First-principles data

formula, space group, case, theory, remark, result, lab value
ScNi₅, "P6/mmm, No. 191", -1.6% uniaxial strain along [0001], GGA-PBE, -, net magnetic moment μ 0.25 μB per atom, -
fcc Au, -, -, GGA-PBEsol, -, bulk elastic modulus 176 GPa, bulk modulus 166 GPa (fcc)
NbTe₂, -, free-standing 2D crystal, GGA-PBEsol, -, average nearest-neighbour interatomic distance 2.781 Å; vertical height h between the lowest and highest atoms 3.682 Å; unit-cell edge length a 3.611 Å; mean distance d_avg of the 3 nearest atoms from the Te site 2.781 Å, -
WMoS₄, "P6̄m2, No. 187", -, PBE+D3(BJ), -, softest optical mode frequency at q = 0 (negative if unstable) 33.84 cm-1, -
Mg₄S₃Te, "Cm, No. 8", at 4 GPa, HSE, -, calculated band gap 3.00 eV, -
In₃Al₃PSb₅, "Pm, No. 6", -, PBE+D4, doubtful: it includes the strain energy of another functional's geometry, formation energy from the elements -0.08 eV per atom, -
ScB₃N₄, "Pmm2, No. 25", -, DFT-LDA, doubtful, D(E) averaged from about 0.2 eV below to about 0.2 eV above EF 0.105 states/eV per atom, -
Pb₂TeS, "P4/mmm, No. 123", -, GGA-PBE, -, atomic volume 31.8 Å³ per atom, -
InGaP₂, "P3m1, No. 156", -, GGA-PBE, without LO-TO splitting, highest-frequency Γ mode without LO–TO splitting 352 cm-1, "InGaP2 (alloy, F-43m): highest zone-centre phonon 372 cm⁻¹ (infrared transmission)"
NiAs-type MgS, -, -, GGA-PBEsol, -, ΔE relative to the B1 phase 28.28 meV atom⁻¹, -
Ge₂Bi₂Te₅, "Cm, No. 8", -, GGA-PBE, -, ρ_calc 6.564 g/cm^3; average nearest-neighbour interatomic distance 2.881 Å; unit-cell edge length a 13.85 Å; unit-cell parameter b 6.209 Å; c 9.780 Å; lattice angle β of the conventional cell 133.7 °, "Ge2Bi2Te5 (trigonal, P-3m1): density 7.244 g/cm³ (from X-ray cell)"
CdHg₂Se₃, "Cm, No. 8", -, Stillinger-Weber (force field), -, softest optical mode frequency at q = 0 (negative if unstable) 52.77 cm-1, -